Within DFT (PBEsol), ordered Sn0.25Si0.75 (space group No. 164) is found to have an atomic volume of 23.3 Å3/atom.
Ba2TlSbO6 (space group No. 87) was studied in mBEEF, where its atomic volume equals 15.1 Å3/atom.
BeZn3S3Se (space group No. 160) was studied in SOGGA, where its atomic volume equals 18.4 Å3/atom.
Within PET-OMat-S (machine-learned potential), Na3AuS2 (space group R-3c) is found to have an atomic volume of 24.0 Å3/atom. Experiment gives Na3AuS2 (R-3c) a volume of 23.31 Å³/atom (diffraction).
Within TM, ZnNi2Si2 (space group No. 139) is found to have an atomic volume of 13.0 Å3/atom.
Within rigid-ion Morse (force field), ordered Ge0.5Si0.5O2 (space group No. 65) is found to have an atomic volume of 8.9 Å3/atom.
Within DFT (PBEsol), Lu3Al (space group No. 221) is found to have an atomic volume of 23.9 Å3/atom.
CaMgS2 (space group No. 166) was studied in PET-OMat-S (machine-learned potential), where its atomic volume equals 20.5 Å3/atom.
Within DFT (PBEsol), HfV2In4 (space group No. 139) is found to have an atomic volume of 18.8 Å3/atom.
MoS2 (space group No. 166) was studied in r2SCAN+rVV10, where its atomic volume equals 17.9 Å3/atom. Measurements on MoS2 (R3m) find a volume of 17.68 Å³/atom (diffraction).
In5As3S3 (space group No. 25) was studied in DFT (PBEsol), where its atomic volume equals 28.2 Å3/atom.
Within r2SCAN+rVV10, MgZn7S5Se3 (space group No. 156) is found to have an atomic volume of 20.9 Å3/atom.
Within AM05, AlCu (space group No. 191) (-1.2% strain applied along the [1-100] axis) is found to have an atomic volume of 14.8 Å3/atom. When unstrained AlCu (C2/m) is measured, the volume is 14.03 Å³/atom (diffraction).
Sr2MgPbTe4 (space group No. 10) was studied in DFT (PBEsol), where its atomic volume equals 33.0 Å3/atom.
Ta4P4TeSe3 (space group No. 5) was studied in DFT (PBEsol) (remark: doubtful: it relaxed to a cell whose proportions differ from the given one's by over 8%), where its atomic volume equals 17.5 Å3/atom.
Within DFT (PBEsol), β-MoB2 (external pressure of 10 GPa) is found to have an atomic volume of 8.7 Å3/atom. As measured, MoB2 (P6/mmm) at ambient pressure has a volume of 8.27 Å³/atom (diffraction).
ScPt2Sn (space group No. 194) was studied in DFT (r2SCAN), where its atomic volume equals 18.6 Å3/atom. Experiment gives ScPt2Sn (Fm-3m) a volume of 17.28 Å³/atom (diffraction).
IrCu8 (space group No. 139) (-0.75% strain applied along the [110] axis) was studied in DFT (PBEsol), where its atomic volume equals 11.7 Å3/atom.
Within hybrid DFT (HSE06), LuScAs2O8 (space group I-4) is found to have an atomic volume of 10.8 Å3/atom.
Within DFT (r2SCAN), ordered In0.5Al0.5S (space group No. 15) is found to have an atomic volume of 24.7 Å3/atom.
Within PET-OMAD-S+D3(BJ) (machine-learned potential), rhombohedral KNbO3 (space group R3m) (+0.5% uniaxial strain along [1-100]) (remark: doubtful: the cells may differ in a second way, such as a distortion that only some of them made, so their differences needn't come from the stated change) is found to have an atomic volume of 12.6 Å3/atom. Measurements on unstrained KNbO3 (P4mm) find a volume of 12.98 Å³/atom (diffraction).
Ag2ZrCl6 (space group No. 148) (+1% biaxial strain parallel to (0001)) was studied in PET-MAD-S 1.6+D3(BJ) (machine-learned potential), where its atomic volume equals 24.7 Å3/atom.
Within DFT (PBEsol), CaTi2Ir2 (space group No. 139) is found to have an atomic volume of 19.0 Å3/atom.
Within PET-MAD-S 1.6 (machine-learned potential), SrSnTe2 (space group No. 8) is found to have an atomic volume of 35.6 Å3/atom.